Calculated properties

## ScTiNi (P-62m)
HISS results
DOS within ~0.4 eV of E<sub>F</sub>: 0.452 states/eV per atom

## Al<sub>4</sub>NP<sub>3</sub> (Cm), O atom occupying a N lattice site, 25% O
vdW-DF-C09 results
calculated largest spacing between adjacent energy levels near the Fermi level: 0.762 eV
calculated HOMO-LUMO gap: 0.000 eV

## rhombohedral double perovskite Ba<sub>2</sub>BiTaO<sub>6</sub>, neutral O-site vacancy, 40-atom cell
HSE06 hybrid DFT results
calculated largest spacing between adjacent energy levels near the Fermi level: 2.285 eV
calculated HOMO-LUMO gap: 2.285 eV
observed: Ba2BiTaO6 (R-3): band gap = 3.2 eV (film, 40 nm, optical absorption)

## ordered Mg<sub>0.5</sub>Hg<sub>0.5</sub>I (11-20) surface (R-3m), 8.2 Å film
DFT-LDA results
remark: doubtful: the cells may differ in a second way, such as a distortion that only some of them made, so their differences needn't come from the stated change
electron affinity (EA): 3.3 eV

## Ir-Pt-Ni-Al compound Ir<sub>2</sub>PtNiAl<sub>4</sub> (P4mm), Ru atom occupying an Ir lattice site (8-fold site), 1 in 8
HSE06 hybrid DFT results
ΔE<sub>sub</sub>: 0.0 eV

## magnesium ruthenium oxide (MgRuO<sub>4</sub>) (P2/c), (001) slab, 7.6 Å film
MACE-MPA-0 (machine-learned potential) results
surface energy: 0.8 J/m2

## tantalum tungsten boride (Ta<sub>2</sub>WB<sub>2</sub>) (P4/mbm), (100) slab, 9.1 Å film
r2SCAN meta-GGA results
DOS within ~0.2 eV of E<sub>F</sub>: 0.468 states/eV per atom

## La<sub>6</sub>GeTe<sub>5</sub> (C2/m), Br atom occupying a Te lattice site (site 3 of 3), 1 in 15
DFT (PBEsol) results
ΔE<sub>sub</sub>: 0.2 eV

## LaSbO2Te (I4mm)
DFT (PBEsol) results
volume: 20 A^3/atom

## Sr-Pd-In compound SrPdIn<sub>4</sub> (P2<sub>1</sub>/m), Y atom occupying a Sr lattice site, 1 in 4
HSE06 hybrid DFT results
ΔE<sub>sub</sub>: -0.2 eV

## Fe2Pt2PdNi2 (C2/m)
rMS-RPBEl results
DOS within ~0.2 eV of E<sub>F</sub>: 0.795 states/eV per atom
spin polarization around the Fermi energy: -63.01 %
highest spin moment of any atom: 3.094 μ_B

## beta-HgS (F-43m), Au substituting for Hg, 1 in 27
DFT (PBEsol) results
remark: doubtful
total magnetic moment per cell: 0.477 μ_B
highest spin moment of any atom: 0.077 μ_B

## ordered Ga<sub>0.6</sub>Al<sub>0.4</sub>As (C2/m)
DFT (PBEsol) results
formation energy from the elements: -0.1 eV/atom

## Ta3TiCu6Ga2 (Cm)
vdW-DF-C09 results
remark: doubtful: it includes the strain energy of another functional's geometry
ΔH<sub>mix</sub> relative to Ti<sub>2</sub>Cu<sub>3</sub>Ga (Cmmm) and Ta<sub>2</sub>Cu<sub>3</sub>Ga (Cmmm): 9.670 meV/atom

## calcium manganese bromide (Ca<sub>2</sub>MnBr<sub>6</sub>), S atom occupying a Br lattice site (next to 2 Ca and 1 Mn) in a sheet, 1 in 18
DFT (PBEsol) results
remark: doubtful
electron affinity (EA): 5.4 eV

## ruthenium metal (0001) surface (R-3m), 4.3 Å film
HISS results
DOS within ~0.2 eV of E<sub>F</sub>: 0.817 states/eV per atom

## Ca5Li (P-1)
HISS results
volume: 41 A^3/atom

## KAg<sub>3</sub>ZrSe<sub>2</sub>S<sub>2</sub> (Cmm2)
DFT (PBEsol) results
static dielectric constant κ: 8

## PtIn2 (Fm-3m), Ga substituting for In, 2.5% Ga
r2SCAN meta-GGA results
DOS within ~0.4 eV of E<sub>F</sub>: 0.375 states/eV per atom

## Fe11Co2Pt2Ni (Pmm2), W substituting for Fe (site 5 of 7), 1 in 22
DFT (PBEsol) results
remark: doubtful: it relaxed to a cell whose proportions differ from the given one's by over 8%
ΔE<sub>sub</sub>: 0.5 eV

## Sc4BiTeS2 (Pmmm)
r2SCAN meta-GGA results
mass per unit volume: 5.362 g/cc
mean distance to the closest neighbouring atom: 2.812 Å
unit-cell parameter a: 3.989 Å
unit-cell parameter b: 5.647 Å
c: 7.980 Å
average distance from S to its 6 nearest neighbors: 2.822 Å

## Ti10ZnSb5 (C2), neutral Ti vacancy (15-fold site), 32-atom cell
r2SCAN meta-GGA results
remark: doubtful: the average over energy may be far from the value at the Fermi level itself, and can even change the other way
DOS within ~0.4 eV of E<sub>F</sub>: 0.858 states/eV per atom

## TaZnAl2 (P4/mmm)
OFR2 results
DOS within ~0.4 eV of E<sub>F</sub>: 0.417 states/eV per atom

## ordered CoGa<sub>0.25</sub>Al<sub>0.75</sub> (Pmmm), Ge atom occupying an Al lattice site (site 2 of 2), 1 in 12
HSE06 hybrid DFT results
remark: doubtful: it includes the strain energy of another functional's geometry
ΔE<sub>sub</sub>: 1.5 eV